{"formula": "Pt₂CuIn₄", "sg": "R3̄m", "xc": "r2SCAN", "theoretical E_g [eV]": 0.0}
{"formula": "CdZnSSe", "sg": "Pm", "xc": "HSE06", "theoretical E_g [eV]": 2.0, "measured": "Cd0.5Zn0.5S0.5Se0.5 (wurtzite, P63mc): band gap = 2.43 eV (film, 300 K, optical transmission)"}
{"formula": "Ir₂RhAl₈", "sg": "Immm", "case": "(001)-oriented surface, t_film = 11.4 Å", "xc": "HSE12s", "theoretical E_g [eV]": 0.0}
{"formula": "PdAuAgIn", "sg": "I4̄m2", "case": "(100)-oriented surface, t_film = 6.2 Å", "xc": "HSE06", "theoretical E_g [eV]": 0.0}
{"formula": "HfTi₂MoN₄", "sg": "P3̄m1", "case": "(112̄0)-oriented surface, t_film = 7.3 Å", "xc": "r2SCAN", "theoretical E_g [eV]": 0.0}
{"formula": "Ba₂AuN", "sg": "R3̄m", "case": "(112̄0)-oriented surface, t_film = 10.0 Å", "xc": "HSE06", "theoretical E_g [eV]": 1.0}
{"formula": "Mg₃Sc₂SiO₈", "sg": "Cm", "xc": "HSE06", "theoretical E_g [eV]": 5.6}
{"formula": "CdHg₄Se₃Te₂", "sg": "Imm2", "case": "(100)-oriented surface, t_film = 4.5 Å", "xc": "HSEsol", "theoretical E_g [eV]": 1.8}
{"formula": "Pb₅Se₂Te₃", "sg": "I4/mmm", "case": "(100)-oriented surface, t_film = 4.5 Å", "xc": "mBEEF", "theoretical E_g [eV]": 1.4}
{"formula": "BaMgZn₂Ga₂", "sg": "P3̄m1", "case": "(112̄0)-oriented surface, t_film = 8.8 Å", "xc": "HSE12s", "theoretical E_g [eV]": 0.0}
{"formula": "YCuSTe", "sg": "P2₁/c", "xc": "HSE06", "theoretical E_g [eV]": 1.2}
{"formula": "Co₂CuAl₃", "sg": "P4/mmm", "case": "(101)-oriented surface, t_film = 13.4 Å", "xc": "HSE12s", "theoretical E_g [eV]": 0.0}
{"formula": "BiInS₃", "sg": "Pnma", "case": "(001)-oriented surface, t_film = 13.0 Å", "xc": "SG4", "theoretical E_g [eV]": 1.7, "measured": "BiInS3 (Pnma): band gap = 1.3 eV (film, 500 nm, optical absorption)"}
{"formula": "Rh₂Pd₁₃", "sg": "P1̄", "case": "(100)-oriented surface, t_film = 9.0 Å", "xc": "PBEsol", "theoretical E_g [eV]": 0.0}
{"formula": "ScZr₂N₃", "case": "(101̄0)-oriented film, ~11 Å thick ({211} of the parent cubic lattice), outermost N replaced by O", "xc": "LDA", "theoretical E_g [eV]": 0.0}
{"formula": "K₂LiAlP₂", "sg": "Ibam", "xc": "HSEsol", "theoretical E_g [eV]": 2.6}
{"formula": "SnGe₂SSe₅", "sg": "Cm", "xc": "r²SCAN+D3(BJ)", "theoretical E_g [eV]": 0.5}
{"formula": "MgY2Sc", "sg": "P4mm", "xc": "r²SCAN+D3(BJ)-ATM", "theoretical E_g [eV]": 0.0}
{"formula": "PdCrO₄", "sg": "I4₁md", "case": "(100)-oriented surface, t_film = 9.5 Å", "xc": "HISS", "remark": "doubtful", "theoretical E_g [eV]": 1.8}
{"formula": "Ti2ZnO", "sg": "Cmcm", "case": "(110) surface, 8.7 Å film", "xc": "HSE06", "theoretical E_g [eV]": 0.0}
{"formula": "Ag2HgGeSe2Te2", "sg": "C2", "xc": "TASK", "theoretical E_g [eV]": 0.6}
{"formula": "Ti6AuGa5", "sg": "Immm", "case": "(001) surface, 5.9 Å film", "xc": "HSE06", "theoretical E_g [eV]": 0.0}
{"formula": "Ra2AuO3", "sg": "Immm", "case": "(001) surface, 13.4 Å film", "xc": "MGGAC", "theoretical E_g [eV]": 0.0}
{"formula": "MgHg2ZnTe4", "sg": "R3m", "case": "(11-20) surface, 6.8 Å film", "xc": "HSE06", "theoretical E_g [eV]": 2.0}
{"formula": "Mg₂HfZn₃", "case": "(101)-oriented film, ~12 Å thick ({310} of the parent cubic lattice), outermost Mg replaced by Ca", "xc": "HSE12+SOC", "theoretical E_g [eV]": 0.0}
{"formula": "Pt7Cu5", "sg": "C2/m", "case": "(010) surface, 8.1 Å film", "xc": "HSE06", "theoretical E_g [eV]": 0.0}
{"formula": "Y2CuSe", "sg": "Cmcm", "case": "(100) surface, 7.7 Å film", "xc": "PBEsol", "theoretical E_g [eV]": 0.0}
{"formula": "MgSc3Fe2", "sg": "P4/mmm", "case": "(101) surface, 11.9 Å film", "xc": "HSE06", "theoretical E_g [eV]": 0.0}
{"formula": "FeRu₂B₃", "sg": "R32", "xc": "HISS", "theoretical E_g [eV]": 0.0}
{"formula": "Mg4CuZn", "sg": "I422", "case": "(100) surface, 16.4 Å film", "xc": "PBEsol+D3(BJ)", "theoretical E_g [eV]": 0.0}
{"formula": "Rb₂NiS₂", "sg": "Immm", "xc": "GW (G0W0 from r²SCAN)", "theoretical E_g [eV]": 2.5}
{"formula": "Ba₂Sr₇", "case": "(101̄1)-oriented film, ≈10-Å-thick layer, film plane {811} in the underlying cubic frame", "xc": "HISS", "theoretical E_g [eV]": 0.0}